DFT-r2SCAN gives CsIO3 in R3m a crystal density of 4.960 g/cc, a mean nearest-neighbor separation of 2.096 angstrom, a lattice parameter a of 6.632 angstrom, a lattice constant c of 8.116 angstrom and an average distance from the Cs site to its 6 nearest neighbors of 3.288 angstrom. As measured, CsIO3 (R3m) has a = 6.605 Å. As measured, CsIO3 (monoclinic) has a density of 4.85 g/cm³.
DFT-r2SCAN predicts that tetragonal MoTaNbC3 in P4mm has a crystal density of 10.29 g/cc, a mean nearest-neighbor separation of 2.193 angstrom, a lattice parameter a of 3.137 angstrom, a lattice constant c of 13.30 angstrom and an average distance from the Mo site to its 6 nearest neighbors of 2.209 angstrom.